DFT results

r²SCAN gives Al2 Pt2 Y1 (P4/nmm) a cell volume per atom of 18.2 Å³ per atom.
GGA-PBE predicts that strontium selenite (SrSeO₃) (P2₁/c) has a cell volume per atom of 17.2 Å³ per atom. In the lab, SrSeO3 (P21/m) shows a volume of 15.29 Å³/atom (295 K, diffraction).
r2SCAN+rVV10 gives Au1 F6 Sc1 (Cmcm) a cell volume per atom of 15.4 Å³ per atom.
r²SCAN gives Na2 S4 Sn1 Zr1 (Cmmm) a cell volume per atom of 21.3 Å³ per atom.
r2SCAN+rVV10 gives Au1 Cs3 Se2 (R-3c) a cell volume per atom of 43.1 Å³ per atom.
r²SCAN gives spinel cobalt rhodium oxide a cell volume per atom of 11.0 Å³ per atom.
r²SCAN gives Eu2 Nb1 O6 Sc1 (C2/m) a cell volume per atom of 12.9 Å³ per atom.
r²SCAN predicts that Cu1 Eu2 Pd6 (Fm-3m) has a cell volume per atom of 18.4 Å³ per atom.